Simulation summary

Ga4Se3S (space group P3m1) by PBE+D3(BJ) → density 4.780 g/cm³, mean distance to the nearest neighbour 2.435 Å, lattice constant a 3.727 Å, lattice constant c 15.82 Å, mean distance from the Ga site to its 4 nearest neighbours 2.443 Å
GaAlO₃ (gallium aluminum oxide) (space group No. 155) by GW (G₀W₀@PBE) → theoretical smallest direct gap 6.040 eV [experimental value: GaAlO3 (alloy, R-3c): band gap = 6.45 eV (film, XPS energy-loss onset)]
CrCo₃Tl₂Se₄ (chromium cobalt thallium selenide) (space group No. 115), +2.4% [110]/[001] shear strain by DFT (LDA) (remark: doubtful) → theoretical band gap 0.00 eV
zinc-blende hafnium carbide (space group No. 216) by PET-OMat-S (machine-learned potential) → volume 16.0 Å³/atom
AlInNSb (space group No. 156), uniaxially strained by -2% along [0001] by DFT (LDA) → volume 20.6 Å³/atom
cubic quadruple perovskite Mn₇NdO₁₂ by PBE+U → volume 10.8 Å³/atom
InGaAs₂ (indium gallium arsenide) (space group No. 115), constrained to the InGaSb₂ lattice by B3LYP (remark: doubtful: the run may have ended in a false, metastable or unconverged electronic or spin state) → theoretical band gap 0.43 eV [experimental value: Ga0.5In0.5As (alloy): band gap = 0.8 eV (polycrystal, 100 K, direct, n = 5e16 to 2.5e18 cm-3, photoconductivity)]
Mg2CdPb (space group Pmm2), -3% biaxial strain in the (100) plane by DFT-PBE → lattice constant a 3.586 Å, lattice constant b 5.184 Å, lattice constant c 5.234 Å, density 6.286 g/cm³, mean distance to the nearest neighbour 3.133 Å, shortest distance from Cd to its first shell of neighbours 3.104 Å
AlInPAs (space group No. 160), -1% (0001) biaxial strain by GFN1-xTB (tight binding) → lowest optical phonon at the zone centre (negative if imaginary) -29.12 cm⁻¹
intermetallic MgAg₂Au (space group No. 225) by DFT-r2SCAN → formation energy -0.21 eV/atom
intermetallic Pt₃Cd₃Al₂ (space group No. 25) by DFT-PBEsol → volume 16.4 Å³/atom
Gd5B8Si2 (space group P4/mbm) by PBE+U → formation energy -0.61 eV/atom
intermetallic TaNbAl₆ (space group No. 12), (001)-plane biaxial strain: +3.6%, cell clamped out of plane by DFT-PBEsol → density of states within about 0.4 eV of the Fermi level 0.202 states/eV per atom, energy relative to the unstrained cell 37.85 meV/atom, mean in-plane stress, positive in tension 10.06 GPa
InAlSb₂ (indium aluminum antimonide) (space group No. 160) by WC → theoretical smallest direct gap 0.367 eV
SnSSe (space group No. 9) by DFT-HSE06 (remark: doubtful: it includes the strain energy of another functional's geometry) → energy relative to the I212121 order -0.411 meV/atom
CuAu-ordered Ga₂AsP, +3% (001) biaxial strain by SevenNet-l3i5 (machine-learned potential) → energy relative to the unstrained cell 12.17 meV/atom, mean in-plane stress, positive in tension 2.919 GPa
CdMnO2 (space group R-3m), at 10 GPa by DFT-r2SCAN → theoretical band gap 0.00 eV
HfSSe (space group No. 156) by GW (G₀W₀@PBE) → theoretical band gap 1.28 eV
GeTeO4 (space group Cmmm) by DFT-PBEsol → formation energy -1.24 eV/atom
K₆MnTe₄ (potassium manganese telluride) (space group No. 186), ferromagnetic order by DFT-PBE → magnetic moment 0.45 μB/atom
SnGe₆Pb (space group No. 156) by SevenNet-0 (machine-learned potential) → formation energy 0.09 eV/atom
Li2VSe2 (space group P-4m2) by SevenNet-l3i5 (machine-learned potential) → volume 21.1 Å³/atom
cubic Laves phase yttrium dialuminide by DFT-r2SCAN → formation energy -0.60 eV/atom [experimental value: formation enthalpy = -160 kJ/mol, or -0.554 eV per atom (give or take 0.026, at 298 K, by high-temperature Calvet calorimetry)]
Li4NCl (space group R-3m), -3% biaxial strain in the (0001) plane by DFT-PBE → volume 12.2 Å³/atom
Sr2PH (space group P4/mmm), on the lattice of Sr2AsH by DFT-PBE (remark: doubtful: differences from other cells or methods may come from unequal k-meshes, smearings or other settings) → shear modulus (Hill average) 21.84 GPa, Young's modulus (Hill average) 52.87 GPa, elastic constant C11 71.52 GPa, elastic constant C12 27.09 GPa, elastic constant C13 0.03 GPa, elastic constant C33 78.17 GPa
In2PAs (space group P-4m2) by PET-OMAD-S (machine-learned potential) → lowest optical phonon at the zone centre (negative if imaginary) 57.89 cm⁻¹
intermetallic Ag₂In (space group No. 194), under 10 GPa pressure by DFT-r2SCAN → lattice constant a 4.643 Å, density 10.50 g/cm³, mean distance to the nearest neighbour 2.721 Å, mean distance from the Ag site to its first shell of neighbours 2.947 Å
Ta₂O₅ (tantalum pentoxide) (space group No. 65) by PET-MAD-S 1.6+D3(BJ) (machine-learned potential) → volume 13.7 Å³/atom [experimental value: Ta2O5 (Pmmm): volume = 12.73 Å³/atom (diffraction)]
Ge2SbInTe5 (space group P3m1), P3m1 order with 10% unlike pairs by DFT-r2SCAN (remark: doubtful: it includes the strain energy of another functional's geometry) → formation energy -0.14 eV/atom
SiSeH₂ (space group No. 123) by DFT-PBEsol → formation energy 0.19 eV/atom
intermetallic Ni₂GaBi (space group No. 31), -0.8% (001) biaxial strain by DFT-PBE → density of states within about 0.2 eV of the Fermi level 0.584 states/eV per atom, energy relative to the unstrained cell 0.662 meV/atom, mean in-plane stress, positive in tension -0.725 GPa
TaNbC₂ (tantalum niobium carbide) (space group No. 164) by DFT-PBE → bulk modulus 291 GPa